- B6Sb in R-3m, on the lattice of B6As: PBEsol (remark: without LO-TO splitting) highest Γ-point phonon frequency 1129 cm^-1
- YTaO$_4$ (yttrium tantalate) in Cmc2$_1$, orthorhombic: PBEsol (remark: without LO-TO splitting) highest Γ-point phonon frequency 887 cm^-1; vs experiment: YTaO4 (M fergusonite (monoclinic)): highest zone-centre phonon 825 cm⁻¹ (Raman-active modes only, Raman spectroscopy)
- LaHgGa in P63/mmc: HSE06 (remark: without LO-TO splitting) highest Γ-point phonon frequency 172 cm^-1
- Fe$_2$PtPdNi$_4$ in P4/mmm, tetragonal: r2SCAN (remark: without LO-TO splitting) highest Γ-point phonon frequency 256 cm^-1
- La$_3$Ru$_2$Sn$_3$ in C2/m, monoclinic: PET-OMat-S (machine-learned potential) (remark: without LO-TO splitting) highest Γ-point phonon frequency 227 cm^-1
- AuAs$_3$O$_6$ in P2/m, monoclinic: PBEsol (remark: without LO-TO splitting) highest Γ-point phonon frequency 630 cm^-1
- YGa3 in Pm-3m, -3% biaxial strain in the (001) plane, other dimensions held: r2SCAN (remark: without LO-TO splitting) highest Γ-point phonon frequency 237 cm^-1
- ordered Ge$_{0.875}$Si$_{0.125}$ in P$\bar{4}$m2, tetragonal, -1% strain applied along the [100] axis: GFN1-xTB (tight binding) (remark: without LO-TO splitting) highest Γ-point phonon frequency 316 cm^-1
- Ga$_6$AlP$_6$As in R3m, rhombohedral: SevenNet-0+D3(BJ) (machine-learned potential) (remark: without LO-TO splitting) highest Γ-point phonon frequency 392 cm^-1
- MgCdCu$_3$Sn in P6$_3$mc, hexagonal: PBEsol (remark: without LO-TO splitting) highest Γ-point phonon frequency 266 cm^-1
- MgNi$_3$O$_4$ in Pm$\bar{3}$n, cubic: CHGNet 0.3.0 (machine-learned potential) (remark: without LO-TO splitting) highest Γ-point phonon frequency 501 cm^-1
- Ti$_5$Ga in Cmmm, orthorhombic: HSE06 (remark: without LO-TO splitting) highest Γ-point phonon frequency 275 cm^-1
- NaC$_9$H$_7$O$_7$ in P$\bar{1}$, triclinic, -1% strain applied along the [001] axis: r2SCAN (remark: without LO-TO splitting) highest Γ-point phonon frequency 3606 cm^-1
- Ca$_2$SiTe$_4$ in P2$_1$/m, monoclinic: MACE-MPA-0+D3(BJ) (machine-learned potential) (remark: without LO-TO splitting) highest Γ-point phonon frequency 355 cm^-1
- RhCo$_3$Ag$_3$Au in P$\bar{4}$m2, tetragonal: MACE-MPA-0 (machine-learned potential) (remark: without LO-TO splitting) highest Γ-point phonon frequency 195 cm^-1
- CsInS2 in R-3m: MACE-MPA-0 (machine-learned potential) (remark: without LO-TO splitting) highest Γ-point phonon frequency 261 cm^-1
- GaVO$_4$ (gallium vanadate) in C2/m, monoclinic: PET-OMat-S (machine-learned potential) (remark: without LO-TO splitting) highest Γ-point phonon frequency 918 cm^-1
- NaBeSb in P4/nmm, tetragonal: PBEsol (remark: without LO-TO splitting) highest Γ-point phonon frequency 468 cm^-1
- CO$_2$ (carbon dioxide) in Pnma, orthorhombic, at 1 GPa: LDA (remark: without LO-TO splitting) highest Γ-point phonon frequency 2443 cm^-1; vs experiment: CO2 (alpha-CO2 (cubic), Pa-3): highest zone-centre phonon 2344 cm⁻¹ (film, 65 K, infrared transmission spectroscopy)
- KYZnCl$_6$ in P312, trigonal: PET-OMat-S (machine-learned potential) (remark: without LO-TO splitting) highest Γ-point phonon frequency 258 cm^-1
- PtPd$_2$Au in P4/mmm, tetragonal: EAM (force field) (remark: without LO-TO splitting) highest Γ-point phonon frequency 179 cm^-1
- Fe$_3$CoMn$_2$ in C2/m, monoclinic: PBEsol (remark: doubtful; without LO-TO splitting) highest Γ-point phonon frequency 276 cm^-1
- PtCuAl in Imma: MACE-MPA-0 (machine-learned potential) (remark: without LO-TO splitting) highest Γ-point phonon frequency 427 cm^-1
- LaGa$_2$ in P6/mmm, hexagonal, -2% strain applied along the [1$\bar{1}$00] axis: PBEsol (remark: without LO-TO splitting) highest Γ-point phonon frequency 258 cm^-1